At the r2SCAN level, cubic Sc2O3 shows a shear modulus μ of 87 GPa and a modulus of elasticity of 225 GPa. When it is measured, the shear modulus is 90.5 GPa (on a polycrystal) and the Young's modulus is 225 GPa (ceramic).
At the r2SCAN level, Lu3ZrHgTl3 intermetallic (P4mm) (remark: the magnetic order is undecided) shows a maximum atomic magnetic moment μ_max of 0.20 Bohr magnetons, a Js of 0.01 T, an absolute spin polarisation at the Fermi level of 4 % and an energy of the lowest non-ferromagnetic order relative to the ferromagnetic state of -1 meV per magnetic atom.
At the r2SCAN level, the iron telluride Fe3Te (Pmmn) shows a shear modulus μ of 23 GPa and a modulus of elasticity of 58 GPa.
According to r2SCAN, FeAsP (Pmn21) has a theoretical bandgap of 0.58 eV.
According to r2SCAN, NaAg7Ta8O24 (R3) has a volume of 13.5 Å³/atom.
At the r²SCAN+rVV10 level, the bismuth indium sulfide BiInS3 (Pnma) shows an E_form of -0.62 eV atom⁻¹.
At the Boltzmann equation in r²SCAN level, K3LiGeO4 (P2_1/c) (temperature: 300) shows an average phonon broadening relative to mode frequency at room temperature from the BTE with the r2SCAN functional of 5.40 % and an off-diagonal fraction κOD/κL at room temperature (BTE, r2SCAN) of 51.00 %.
At the rev-vdW-DF2 level, the tin tantalum selenide SnTaSe2 (P6_3/mmc) shows a volume of 23.6 Å³/atom.
At the r2SCAN level, the (10-11) surface of Mg3Zn(O2)4 (R-3) shows a surface energy σ of 0.98 J/m^2.
At the r2SCAN level, a (100)-oriented gamma′-Fe4N surface shows a surface energy σ of 1.90 J/m^2.
At the r2SCAN level, the lithium zirconium germanide LiZr2Ge2 (P4/mbm) shows a volume of 18.3 Å³/atom.
According to Boltzmann equation in the hybrid HSE06, with Ga's mass set to 27, ScGa(BO3)2 (R-3) (temperature: 300, mass of: Ga, mass: 27.0) has an orientationally averaged κph at room temperature from the BTE with HSE06 force constants and an artificial mass for one element of 18.55 W/m·K, a largest eigenvalue of the κl tensor at room temperature (Peierls–Boltzmann equation, HSE06, mass of one species rescaled) of 18.97 W/m·K, a smallest eigenvalue of κ_lat (HSE06, phonon BTE, T = 300 K, one element's mass altered) of 17.70 W/m·K, a HSE06 BTE anisotropy factor of κ_lat (max/min over directions) at room temperature with the mass of one atomic species changed of 1.07, a HSE06-BTE mean phonon thermal conductivity κph at room temperature with no isotope disorder and the mass of one element substituted of 18.73 W/m·K and an average fractional linewidth Γ/ω at room temperature from the HSE06 phonon BTE with a fictitious mass for one atomic species of 0.96 %.
At the r2SCAN level, Ti3Cu3O (Fd-3m) shows a maximum atomic magnetic moment μ_max of 0.26 Bohr magnetons, a Js of 0.19 T, an absolute spin polarisation at the Fermi level of 13 % and an energy of the lowest non-ferromagnetic order relative to the ferromagnetic state of 12 meV per magnetic atom.
At the r2SCAN level, ordered CdSb0.5As0.5 (P2_1/c) (temperature: 600, carriers: holes, doping: 19) shows a theoretical band gap with SOC of 0.18 eV.
At the r²SCAN+rVV10 level, Rb2PbCdBr4Cl2 (P2_1/c) shows a shear modulus μ of 10 GPa and a modulus of elasticity of 26 GPa.
At the r2SCAN level, ScAsS (P3m1) shows a crystal density of 4.01 g/cc, an E_hull (compound itself excluded from the hull) of 110 meV/atom, a cohesive energy of 4.75 eV atom⁻¹ and a N(EF) of 0.24 per eV per atom.
According to r²SCAN+rVV10, ScAsS3 (P2_1/m) has a volume of 21.3 Å³/atom.
At the phonons at Γ and the response to a field (r²SCAN+rVV10) level, the zinc telluride ZnTe2 (Pa-3) (temperature: 600, bands: hse06, carriers: electrons, doping: 19) shows a static relative permittivity supplied to AMSET of 29.3 and an effective phonon energy for polar optical scattering of 17 meV.
According to PET-MAD, anharmonic (SCPH), static frequency at 300 K, on a structure that the potential relaxed and DFT didn't, CsIn2SbAs (Pmmn) (temperature: 300) has a static-limit frequency of the softest q = 0 optical phonon at room temperature from SCPH with a machine-learned force field of 15 cm-1.
At the r²SCAN+rVV10 level, the (100) surface of Sr2Mg2Sb3 (C2/m) shows a surface energy σ of 0.67 J/m^2.
At the phonons alone in r²SCAN, at 300 K level, the zirconium boride ZrB2 (I4_1/amd) shows an electronic mean free path ℓ at room temperature calculated with r²SCAN of 110.1 nm.
According to r2SCAN, ordered Ga0.5Al0.5F3 (C2/m) has a compression modulus of 49 GPa.
According to Boltzmann equation in r²SCAN, the sodium nickel silicide Na6Ni3Si34 (R-3m) (temperature: 300) has an average phonon broadening relative to mode frequency at room temperature from the BTE with the r2SCAN functional of 1.12 % and an off-diagonal fraction κOD/κL at room temperature (BTE, r2SCAN) of 7.52 %.
According to r2SCAN, the potassium molybdenum oxide K3Mo4O12 (Im-3m) has a reflectance contrast between polarisations at 633 nm of 0 points, an imaginary part of the interband dielectric function averaged over 800–2500 nm of 0.6, an average 700–1350 nm optical absorption per particle volume for a small spherical nanoparticle in water of 43.8 μm² per μm³ and an average 400–700 nm optical absorption per particle volume for a small spherical nanoparticle in water of 3.3 μm² per μm³.
According to r2SCAN, the nickel zirconium oxide Ni6ZrO8 (Fm-3m) (temperature: 300) has a c-axis κ_lat at room temperature from first-principles Boltzmann transport (r²SCAN) of 34.97 W/m·K and a lattice thermal conductivity enhancement on isotopic purification at room temperature (r2SCAN) of 8.7 %.
According to r2SCAN, YRhSn (P-62m) has a width of the photon-energy range with indefinite permittivity of 0.00 eV, a chroma C* of 3, a CIELAB L* of 75, an a* of -3, a b* of 1 and a lowest of the three principal plasma energies of 2.80 eV.
At the r2SCAN level, the tantalum tungsten nitride TaW3N (P4/nmm) shows an E_form of -0.49 eV atom⁻¹.
At the r²SCAN+D4 level, a (10-17) slab of W6Mo intermetallic (R-3m) shows a surface energy σ of 3.76 J/m^2.
At the Boltzmann equation in r²SCAN level, ordered InAs0.5P0.5 (P-4m2) (temperature: 300) shows a mean κ_lat at room temperature obtained by solving the phonon Boltzmann equation with r2SCAN force constants of 42.05 W/m·K, a lattice thermal conductivity along the least conductive direction at room temperature (BTE, r2SCAN) of 40.08 W/m·K, a lattice thermal conductivity anisotropy ratio κ_max/κ_min at room temperature (BTE, r2SCAN) of 1.07, a mean phonon Γ/ω (r2SCAN, 300 K) of 0.9 % and an off-diagonal fraction κOD/κL at room temperature (BTE, r2SCAN) of 0.08 %.
At the r2SCAN level, the tantalum boride Ta2B (I4/mcm) shows a volume of 13.6 Å³/atom. Experiment gives it a volume of 13.56 Å³/atom (diffraction).
According to r²SCAN+rVV10, BaHg intermetallic (Pm-3m) has a shear modulus μ of 16 GPa and a modulus of elasticity of 41 GPa.
According to optB86b-vdW, the rubidium oxide Rb4O (Pbam) has a magnetic moment of 0.00 μB/atom.